{"formula": "AlPt2Mn2", "sg": "I4/mmm, #139", "xc": "DFT-r2SCAN", "magnetization M [μB per atom]": 0.00}
{"formula": "PbNa3Se", "sg": "R-3m, #166", "xc": "r2SCANh", "magnetization M [μB per atom]": 0.00}
{"formula": "Sn3Ba3N4", "sg": "P4/nmm, #129", "xc": "DFT-r2SCAN", "remark": "the magnetic order is undecided", "magnetization M [μB per atom]": 0.06}
{"formula": "WTiN3", "sg": "Imm2, #44", "xc": "DFT-r2SCAN", "magnetization M [μB per atom]": 0.00}
{"formula": "Zn5Pd4IrMn2", "sg": "P4/mmm, #123", "xc": "DFT-r2SCAN", "magnetization M [μB per atom]": 0.00}
{"formula": "W7Ag26O34", "sg": "C2, #5", "xc": "DFT-HSE06", "magnetization M [μB per atom]": 0.00}
{"formula": "Al2Mg2O5", "sg": "P-1, #2", "xc": "DFT-r2SCAN", "magnetization M [μB per atom]": 0.00}
{"formula": "ZrSbAs", "sg": "P2/m", "xc": "r2SCAN+rVV10", "magnetization M [μB per atom]": 0.00}
{"formula": "Cu2O(SO4) (copper(II) oxysulfate)", "sg": "I41/amd, #141", "xc": "r2SCAN+U", "magnetization M [μB per atom]": 0.00, "measured": "CuS0.5O2.5 (alloy, C2/m): saturation moment per atom = 0.0575 μB (along b, 1.5 K, neutron diffraction)"}
{"formula": "K4MgTi3S8", "sg": "R-3m", "xc": "DFT-r2SCAN", "remark": "the magnetic order is undecided", "magnetization M [μB per atom]": 0.12}
{"formula": "IrNbAlTe5", "sg": "P-1, #2", "xc": "r2SCAN+rVV10", "magnetization M [μB per atom]": 0.00}
{"formula": "Fe2O3 (diiron trioxide)", "sg": "P4122, #91", "xc": "r2SCAN+U", "magnetization M [μB per atom]": 0.50, "measured": "Fe2O3 (maghemite (γ)): saturation moment per atom = 0.472 μB (0 K)"}
{"formula": "YBi2SbTe6", "sg": "R3m", "xc": "r2SCAN+rVV10", "magnetization M [μB per atom]": 0.00}
{"formula": "Zr5CaC3", "sg": "P1, #1", "xc": "DFT-r2SCAN", "remark": "the magnetic order is undecided", "magnetization M [μB per atom]": 0.01}
{"formula": "BiCu2", "sg": "Fm-3m, #225", "xc": "r2SCAN+rVV10", "magnetization M [μB per atom]": 0.00}
{"formula": "Co2Au2O5", "sg": "P-1", "xc": "r2SCAN+U", "magnetization M [μB per atom]": 0.00}